Benchmark for K(IF5)2(HF2) (I4/mcm)

Volume. Calculations give 15.92 Å³/atom with r2SCAN. Measurements give 15.53 Å³/atom (113 K, diffraction).